formula & symmetry & functional & result & lab value \\
\hline
hexagonal TiNbZn & P6$_3$/mmc & DFT-r2SCAN & formation energy -0.1 eV atom⁻¹ & - \\
defect chalcopyrite HgAl$_2$Se$_4$ & - & DFT-PBE & volume 27 Å³/atom & volume 24.99 Å³/atom (diffraction) \\
orthorhombic NaCaAsO$_4$ & Pnma & DFT-r2SCAN & ρ$_{calc}$ 3.37 g cm⁻³; energy above the convex hull of competing phases -46 meV atom⁻¹; E$_{coh}$ per atom 4.79 eV atom⁻¹ & - \\
tetragonal Rh$_4$CuAl$_3$ & I4/mmm & DFT-r2SCAN & shear modulus 108 GPa; elastic modulus (E) 278 GPa & - \\